DFT results

| Compound | Space group | Case | Method | Remark | Highest zone-center phonon frequency [cm-1] | experiment |
|---|---|---|---|---|---|---|
| MgPb2S2Se | No. 139 | P = 4 GPa | r²SCAN | without LO-TO splitting | 306 | - |
| PbMgSSe | No. 115 | - | r²SCAN | without LO-TO splitting | 320 | - |
| Na3InP2 | No. 72 | - | r²SCAN | without LO-TO splitting | 294 | - |
| SnGeO4 | No. 47 | - | HISS | without LO-TO splitting | 914 | - |
| YAuTe2 | R-3m | - | PET-OMat-S (machine-learned potential) | without LO-TO splitting | 199 | - |
| Cd4Zn3S6Se | No. 160 | - | Stillinger-Weber (force field) | without LO-TO splitting | 445 | - |
| BaAu2PbTe4 | No. 23 | - | r²SCAN | without LO-TO splitting | 178 | - |
| TaIrRhNi | No. 47 | - | SevenNet-l3i5 (machine-learned potential) | without LO-TO splitting | 217 | - |
| AuLiCuPSe4 | No. 82 | +1% axial strain in the [001] direction | HSE06 | without LO-TO splitting | 415 | - |
| LaPdPt4 | No. 65 | keeping the LaPdNi4 lattice | r²SCAN | without LO-TO splitting | 365 | - |
| TaPt2 | No. 71 | under +1.2% shear between [100] and [010] | GGA-PBEsol | without LO-TO splitting | 173 | - |
| B33 ZrAl | - | - | PET-OMat-S (machine-learned potential) | without LO-TO splitting | 374 | - |
| Sb6S3Se2Te4 | No. 8 | P = 1.5 GPa | PET-OMat-S+D3(BJ) (machine-learned potential) | without LO-TO splitting | 251 | - |
| CdRhNiPb | F-43m | - | MACE-MPA-0 (machine-learned potential) | without LO-TO splitting | 142 | - |
| Sr4As2ClBr | P2/m | +1% biaxial strain in the (100) plane | GGA-PBEsol | without LO-TO splitting | 172 | - |
| PbBiVO5 | P-1 | - | r²SCAN | without LO-TO splitting | 868 | - |
| Ti5Co | No. 65 | - | GGA-PBEsol | without LO-TO splitting | 279 | - |
| Au3In | Pm-3m | - | HISS | without LO-TO splitting | 135 | - |
| CaYCuAl | No. 216 | keeping the CaYCuGa lattice | GGA-PBEsol | without LO-TO splitting | 261 | - |
| PdF2-type magnesium fluoride | - | - | r²SCAN | without LO-TO splitting | 475 | MgF2 (P42/mnm): highest zone-centre phonon = 515 cm⁻¹ (polarized Raman scattering at room temperature) |
| CdGaSbTe | R3m | +2.25% biaxial strain in the (0001) plane | SevenNet-0 (machine-learned potential) | without LO-TO splitting | 156 | - |
| NiS2 (nickel disulfide) | No. 58 | keeping the NiSe2 lattice | PET-OMat-S (machine-learned potential) | without LO-TO splitting | 378 | unstrained NiS2 (Pa-3): highest zone-centre phonon = 490 cm⁻¹ (Raman) |
| Ca2AuGa3 | No. 8 | - | MACE-MPA-0 (machine-learned potential) | without LO-TO splitting | 172 | - |
| SrZn2Y | No. 225 | - | GGA-PBEsol | without LO-TO splitting | 149 | - |